Crystal & Symmetry & Case & Theory & Volume [Å³ per atom] & experiment \\
\hline
NiCuZn2 & Pmmm, orthorhombic & - & PBE & 12.5 & - \\
zinc germanium nitride & P3m1, trigonal & ε_[11-20] = +2.4%, uniaxial & PET-OMAD-S (machine-learned potential) & 11.6 & unstrained ZnGeN2 (Pna21): volume = 11.40 Å³/atom (diffraction) \\